Computed values

1. ordered Mg<sub>0.75</sub>Cd<sub>0.25</sub>GeO<sub>2</sub> (Pm): SevenNet-0 (machine-learned potential) V/N 15.2 Å3/atom
2. Ta<sub>6</sub>CN<sub>2</sub> (P312), +2.4% uniaxial deformation along [0001], cell otherwise fixed: PET-OMAD-S (machine-learned potential) ΔE vs. the undeformed cell 9.879 meV per atom, longitudinal stress in uniaxial tension (+) or compression (−) 9.590 GPa
3. ordered TaAs<sub>0.5</sub>P<sub>0.5</sub> (Imm2), biaxially strained by -2% in the (001) plane: MACE-MPA-0 (machine-learned potential) V/N 16.2 Å3/atom
4. rock-salt ScS (Fm-3m): PET-OMAD-S (machine-learned potential) polycrystalline longitudinal elastic wave velocity v<sub>l</sub> 6.976 km/s, speed of sound (shear waves, polycrystal) 3.941 km/s, Debye temperature Θ<sub>D</sub> from the average sound velocity 507.3 K
5. Mn<sub>2</sub>BaAs<sub>2</sub> (I4/mmm), 20 GPa: CHGNet 0.3.0 (machine-learned potential) V/N 16.7 Å3/atom
6. FePSe3 (R-3), at 6 GPa: PBE+D3(BJ) (remark: doubtful) DOS near E<sub>F</sub> (about ±0.2 eV) 0.463 states/eV per atom
7. Be<sub>3</sub>HgS<sub>3</sub>Se (P3m1): PET-OMat-S (machine-learned potential) ΔH<sub>f</sub> -0.67 eV per atom
8. ScYLa<sub>2</sub>O<sub>6</sub> (Pm): DFT-PBE V/N 16.9 Å3/atom
9. Sn<sub>2</sub>Cu<sub>3</sub>Ni<sub>3</sub> (Pmm2), +3.6% uniaxial strain parallel to [001]: RPBE DOS near E<sub>F</sub> (about ±0.2 eV) 0.587 states/eV per atom
10. SnPbSTe (R3m), biaxially strained by -1% in the (0001) plane: DFT-PBEsol strain along the (0001) plane normal 1.080 %
11. ordered SnPb<sub>3</sub>Se<sub>2.5</sub>Te<sub>1.5</sub> (Pm): rVV10 ΔH<sub>f</sub> -0.47 eV per atom
12. VAsO<sub>5</sub> (Pmn2<sub>1</sub>), biaxially strained by -0.75% in the (001) plane: PET-OMat-S+D3(BJ) (machine-learned potential) V/N 13.1 Å3/atom [measured: unstrained VAsO5 (P21/c): volume = 11.92 Å³/atom (298 K, diffraction)]